## h-BN in P63/mmc, +1.5% uniaxial strain along [1-100], other dimensions held
GFN1-xTB (tight binding) results
remark: without LO-TO splitting
top zone-centre optical mode: 1220 cm-1
observed: unstrained BN (hexagonal, AA' stacking, P63/mmc): highest zone-centre phonon 1366 cm⁻¹ (Raman spectroscopy)

## TaCo2Al in Fm-3m, -2.25% uniaxial strain along [110]
SevenNet-0 (machine-learned potential) results
remark: without LO-TO splitting
top zone-centre optical mode: 244 cm-1